{"formula": "InAl5SbAs5", "sg": "P3m1, no. 156", "case": "at a pressure of 1 GPa", "xc": "HSE06", "atomic volume [A^3/atom]": 24}
{"formula": "V9O17", "sg": "P-1", "case": "-0.75% biaxial strain in the (001) plane", "xc": "PBEsol", "atomic volume [A^3/atom]": 10, "expt.": "unstrained V9O17 (P-1): volume 9.96 Å³/atom (diffraction)"}
{"formula": "Hf6CN5", "sg": "C2/m, no. 12", "case": "under uniaxial strain of -1.6% in the [010] direction", "xc": "PBEsol", "atomic volume [A^3/atom]": 11}
{"formula": "Bi3Se3O2", "sg": "I4/mmm, no. 139", "case": "at a pressure of 2 GPa", "xc": "r2SCAN+D3(BJ)", "atomic volume [A^3/atom]": 22}
{"formula": "SnGeSi3", "sg": "C2/m, no. 12", "xc": "SOGGA11", "atomic volume [A^3/atom]": 23}
{"formula": "Y3Ta2N5O2", "sg": "I4/mmm", "xc": "HSE06", "atomic volume [A^3/atom]": 13}
{"formula": "V3CuN", "sg": "Pm-3m, no. 221", "xc": "r2SCAN", "atomic volume [A^3/atom]": 12}
{"formula": "Ta4MoSe10", "sg": "Cm, no. 8", "xc": "BEEF-vdW", "atomic volume [A^3/atom]": 24}